Task: estimate the r2SCAN+D3(BJ) result for O substituting for Cl (O_Cl) (site 3 of 3) in triclinic TiN3Cl3 in P-1, No. 2 (with 16.7% oxygen) (remark: doubtful).
Answer: b 6.483 angstrom and cell length c 7.374 angstrom

Q: What does DFT-PBEsol give for Hf substituting for Ti (Hf_Ti) (site 2 of 3) in rhombohedral Ti5Al2N3 in R-3m, No. 166 (1 in every 20 substituted)?
A: The energy of substitution is 0.46 eV.

Q: What does rVV10 give for Mg2VI6 in C2/m?
A: The bulk modulus K is 21 GPa.

Q: What does SevenNet-0 (machine-learned potential) give for a neutral C vacancy defect (Vac_C) (site 4 of 4) in trigonal Nb3Mo3Al2C4 in P3m1, No. 156 (48-atom cell, chemical potentials of the pure elements)?
A: The formation enthalpy is 0.27 eV.

Q: What does DFT-PBEsol give for GaAlP2 in Cm?
A: The cell parameter a is 6.677 angstrom, the b is 3.859 angstrom, the cell length c is 12.79 angstrom, the mass density is 3.248 g/cm³, the ⟨dNN⟩ is 2.359 angstrom and the avg. distance from P to its 4 NNs is 2.362 angstrom.

Q: What does DFT-PBEsol give for a neutral O vacancy defect (Vac_O) (next to 2 Ru) in tetragonal Ba2TiRuO6 in P4/mmm, No. 123 (periodic cell with 40 atoms)?
A: The electronic density of states near the Fermi level (within about 0.4 eV) is 0.314 states/eV per atom, the degree of spin polarisation around EF is -6.07 %, the net spin magnetization integrated over the cell is 2.738 Bohr magnetons and the maximum atom-resolved spin moment is 0.844 Bohr magnetons.

Task: estimate the MACE-MPA-0 (machine-learned potential) result for Na substituting for Hf (Na_Hf) in cubic HfZrTa4 in F-43m, No. 216 (1 in every 4 substituted).
Answer: energy of substitution 3.00 eV

Task: estimate the rev-vdW-DF2 result for a (11-20)-oriented film of LaTaSi3 (slab thickness of about 9 Å, indexed in the ordered cell, Si atoms nearest the surface replaced with Ge).
Answer: electronic density of states near the Fermi level (within about 0.2 eV) 0.620 states/eV per atom

Task: estimate the DFT (r2SCAN) result for neutral In on the P site (In_P) (site 6 of 8) in monoclinic InGa5Al2P8 in Pm, No. 6 (32-atom cell, chemical potentials of the pure elements) (remark: doubtful).
Answer: formation enthalpy 3.73 eV

Task: estimate the DFT-PBEsol result for a (100)-oriented film of HfWTi2O8 (~10 Å thick ({100} of the parent tetragonal lattice)).
Answer: cell parameter a 6.026 angstrom, b 6.717 angstrom, ⟨dNN⟩ 1.903 angstrom and vertical distance between the top and bottom atoms 9.228 angstrom

Task: estimate the TM result for monoclinic LaNb2O6 in C2/m, No. 12.
Answer: electronic density of states near the Fermi level (within about 0.2 eV) 0.100 states/eV per atom

Q: What does SCAN+rVV10 give for a neutral Ga vacancy defect (Vac_Ga) in orthorhombic Sc2GaAl2N5 in Imm2, No. 44 (periodic cell with 50 atoms)?
A: The computed widest gap in the density of states around EF is 1.123 eV and the computed energy separation between the highest filled and lowest empty states is 0.528 eV.

Q: What does DFT-PBEsol give for neutral interstitial H (H_i) in rhombohedral In3Te in R-3m, No. 166 (periodic cell with 28 atoms)?
A: The electronic density of states near the Fermi level (within about 0.4 eV) is 0.394 states/eV per atom.

Q: What does PET-MAD-S 1.6 (machine-learned potential) give for monoclinic Cs2TlSb in P21/m, No. 11?
A: The cell volume per atom is 48.7 Å³ per atom.

Q: What does hybrid DFT (HSE06) give for the tetragonal HfMoO4(110) surface in I41/amd, No. 141 (d_slab = 7.0 Å) (remark: doubtful: two programs disagree under PBEsol)?
A: The maximum atom-resolved spin moment is 1.355 Bohr magnetons.

Task: estimate the PET-OMat-S (machine-learned potential) result for hexagonal La2PtAs2 in P63/mmc, No. 194.
Answer: elastic stiffness constant C44 39.62 GPa, Poisson's ratio (Hill) 0.305, polycrystalline longitudinal sound velocity 4.064 km s⁻¹, shear sound speed (polycrystalline) 2.151 km s⁻¹ and θD from elastic constants 243.1 K

Task: estimate the DFT-PBEsol result for the (100) surface of ScMn2Al5 in I4/mmm (9.8 Å film).
Answer: surface energy σ 1.90 J m-2

Q: What does DFT-PBEsol give for the tetragonal Ta2AlO6(100) surface in P42/mnm, No. 136 (d_slab = 9.3 Å)?
A: The computed minimum vertical band gap is 0.670 eV.

Q: What does SOGGA give for Ge substituting for Te (Ge_Te) in tetragonal Bi2O2Te in I4/mmm, No. 139 (1 in every 5 substituted) (remark: doubtful: it includes the strain energy of another functional's geometry)?
A: The energy of substitution is 2.64 eV.

Q: What does HSE03 give for the monoclinic CaLaCuTe3(010) surface in P21/m, No. 11 (d_slab = 4.3 Å)?
A: The computed energy band gap is 2.40 eV.

Q: What does BEEF-vdW give for a neutral In vacancy defect (Vac_In) (site 1 of 2) in triclinic CdIn2SeTe3 in P1, No. 1 (35-atom cell, chemical potentials of the pure elements) (remark: doubtful: it includes the strain energy of another functional's geometry)?
A: The formation enthalpy is 2.54 eV.

Q: What does DFT-PBEsol give for a neutral Zr vacancy (site 2 of 5) in HfZr12Al3 in P4/mmm (32-atom cell)?
A: The electronic density of states near the Fermi level (within about 0.4 eV) is 1.074 states/eV per atom.

Task: estimate the PET-OMAD-S (machine-learned potential) result for a neutral S vacancy (site 2 of 5) in W2Sn2S7Se in Cm (36-atom cell, from the pure elements).
Answer: formation enthalpy 1.33 eV

As measured, BaZnOS (Cmcm) has a volume of 19.47 Å³/atom (240 K, diffraction).
Q: What does DFT-PBEsol give for orthorhombic BaZnOS in Pca21, No. 29?
A: The cell volume per atom is 20.5 Å³ per atom.